Calculated properties

hybrid DFT (HSE06) run on LiCd2GaSe4 in #82 finished: mean electron mass = 0.17 m_e
MACE-MPA-0 (machine-learned potential) run on CrRhPd6 in #123, -1% biaxial strain in the (110) plane finished: volume = 15.0 Å³/atom
DFT (PBEsol) run on Pb3MgS4 in #25 (remark: doubtful: the gap is so narrow that the bands may be inverted) finished: hole mass (harmonic mean over directions) = 0.105 m_e
PBE0-1/3 run on Pb2STe in #26 finished: computed smallest direct gap = 1.177 eV
PET-MAD-S 1.6 (machine-learned potential) run on V7Mo2 in C2/m finished: volume = 14.0 Å³/atom
DFT (PBEsol) run on HfNi5As in #123, on the lattice of TiNi5As finished: density of states within about 0.2 eV of the Fermi level = 0.440 states/eV per atom
DFT (PBEsol) run on CaCu4In in #216 finished: volume = 15.3 Å³/atom
DFT (PBEsol) run on RbInHf2O6 in #123 finished: energy of formation = -2.62 eV/atom
PET-OMAD-S (machine-learned potential) run on V3Mo4 in #139 finished: shear modulus (Hill average) = 62.54 GPa, Young's modulus (Hill average) = 171.5 GPa, elastic constant C11 = 361.2 GPa, elastic constant C12 = 150.7 GPa, elastic constant C13 = 152.6 GPa, elastic constant C33 = 361.7 GPa
DFT (r2SCAN) run on AuAg in I41/amd, started as Fddd finished: volume = 17.4 Å³/atom
r²SCAN+rVV10 run on RhTeBr in P3m1 finished: mean electron mass = 0.87 m_e
hybrid DFT (HSE06) run on BaAg2IrF8 in #10, +1.5% biaxial strain in the (100) plane finished: net moment = 0.08 μB/atom
N12 run on RbPbBi in #186, +3% biaxial strain in the (11-20) plane, other dimensions held finished: energy relative to the unstrained cell = 7.585 meV/atom, mean in-plane stress, positive in tension = 0.908 GPa
MS-B86bl run on ZrAuAl in #62 finished: density of states within about 0.4 eV of the Fermi level = 0.666 states/eV per atom
r²SCAN+D3(BJ) run on NbS3 in #63 finished: energy of formation = -1.01 eV/atom
DFT (PBEsol) run on Co2NiGa in #123, spins 90° spiral finished: density of states within about 0.4 eV of the Fermi level = 1.375 states/eV per atom, largest spin moment on one atom = 1.223 μB, energy relative to the parallel start = 45.94 meV per Co atom
SevenNet-0 (machine-learned potential) run on P4SiSe8 in #216 finished: lowest optical phonon at the zone centre (negative if imaginary) = -98.08 cm⁻¹
PBEsol+DMFT run on CaCdCu4O6 in #25, +1% biaxial strain in the (001) plane finished: largest lasting moment of a d shell in the paramagnet = 0.837 μB, largest instantaneous moment of a d shell = 0.936 μB
DFT (r2SCAN) run on triclinic Sr2MgMoO6 finished: onset of strong absorption (10 per μm) = 3.205 eV, reflectance at 589 nm = 17.80 %, refractive index at 589 nm = 2.460, extinction coefficient at 589 nm = 0.000, refractive index at 193 nm = 1.639, extinction coefficient at 193 nm = 0.071
DFT (r2SCAN) run on CsVCl3 in #194, +1.5% biaxial strain in the (0001) plane, other dimensions held (remark: doubtful: the run may have ended in a false, metastable or unconverged electronic or spin state) finished: net moment = 0.45 μB/atom
PBEsol+DMFT run on Ni3S in #12, at 5 GPa finished: largest lasting moment of a d shell in the paramagnet = 0.168 μB, largest instantaneous moment of a d shell = 1.023 μB, mass enhancement of the quasiparticles = 1.667
HSE06+D3 run on InSH in #6, +1% uniaxial strain along [001] finished: mean electron mass = 0.31 m_e
DFT (PBEsol) run on Heusler NbCo2Al in Fm-3m, at 4 GPa finished: density of states within about 0.2 eV of the Fermi level = 0.405 states/eV per atom, mean Fermi velocity = 2.897 10⁵ m/s, largest spin moment on one atom = 0.981 μB; vs expt.: NbCo2Al (Fm-3m) at ambient pressure: ordered moment 0.67 μB (for Co)
HSE06@PBE run on CdZnS2 in P3m1 finished: computed smallest direct gap = 2.313 eV